DFT results

Within HSE06 hybrid DFT, Pt2CuB (P-3m1) is found to have a calculated band-gap energy of 0.00 eV.

Within r2SCAN meta-GGA, Cs2KAt3 (P-3m1) (using the Rb2KAt3 cell parameters) is found to have a calculated band-gap energy of 3.75 eV.

Within r²SCAN+D3(BJ)-ATM, CuCd2GaTe4 (I-42m) is found to have a calculated band-gap energy of 0.81 eV.

Within DD-r²SCANH, Hf3TiRh4Sb4 (P-43m) is found to have a calculated band-gap energy of 1.55 eV.

Within GW (G0W0@r²SCAN), Mg2Ge4Te3Se3 (Cm) is found to have a calculated band-gap energy of 0.76 eV.

Within r²SCAN0, InGa5Sb6 (R3) (+2% biaxial strain parallel to (0001)) is found to have a calculated band-gap energy of 1.09 eV.

Zn2Ge2P2SbAs (P1) (+2.4% biaxial strain in the (001) plane, other dimensions held) was studied in DD-RSH-CAM+SOC, where its calculated band-gap energy equals 0.82 eV.

Within DFT (PBEsol), TaNbMn (Imma) (using the TaVMn cell parameters) is found to have a calculated band-gap energy of 0.00 eV.

Within HSE06 hybrid DFT, Ga5PAs4 (I-4m2) (-0.8% biaxial strain in the (001) plane) is found to have a calculated band-gap energy of 1.59 eV. When unstrained GaP0.2As0.8 (alloy, F-43m) is measured, the band gap is 1.65 eV (300 K, direct, electroreflectance).

Within r2SCAN meta-GGA, K4Pb2Bi3Sb (Cm) is found to have a calculated band-gap energy of 0.00 eV.

Within HSE06 hybrid DFT, Ti4Pt4SiGe3 (P-43m) is found to have a calculated band-gap energy of 1.67 eV.

TaNbCo6 (Fm-3m) was studied in HSE06 hybrid DFT, where its calculated band-gap energy equals 0.00 eV.

Within PBE0-1/3+SOC, TlTeH (P-1) is found to have a calculated band-gap energy of 0.78 eV.

Within rVV10, SnSeS (P2/m) is found to have a calculated band-gap energy of 0.21 eV. As measured, SnSeS (alloy, P-3m1) has a band gap of 1.59 eV (nanostructure, diffuse reflectance).

Within HSE06 hybrid DFT, AgLi2LaP2 (P-3m1) is found to have a calculated band-gap energy of 0.81 eV.

Li2CdI4 (C2/m) was studied in GW (G0W0@r²SCAN), where its calculated band-gap energy equals 4.05 eV.

Within MS0, In4SnO8 (C2/m) is found to have a calculated band-gap energy of 1.60 eV.

Within SOGGA11, wurtzite gallium(III) nitride (under uniaxial strain of +2.4% in the [1-100] direction, other dimensions fixed) is found to have a calculated band-gap energy of 1.90 eV. Experiment gives unstrained GaN (wurtzite, P63mc) a band gap of 3.39 eV (298 K).

Within DD-RSH-CAM, Cs2SrPbCl6 (Fm-3m) (using the Cs2SrCdCl6 cell parameters) is found to have a calculated band-gap energy of 6.50 eV.

Within rev-vdW-DF2, HfZrTi2Ta4Ge4 (Amm2) is found to have a calculated band-gap energy of 0.00 eV.

Zn2AlGa3O8 (R-3m) was studied in HSE12s, where its calculated band-gap energy equals 5.18 eV.

Ba3SrZn2As2Sb2 (Pm) was studied in HSE06 hybrid DFT, where its calculated band-gap energy equals 1.01 eV.

Within GW (G0W0@HSE06), Li2HgSe (Fm-3m) is found to have a calculated band-gap energy of 0.15 eV.

Na2SrBiF (P4/mmm) was studied in HSE06 hybrid DFT, where its calculated band-gap energy equals 0.82 eV.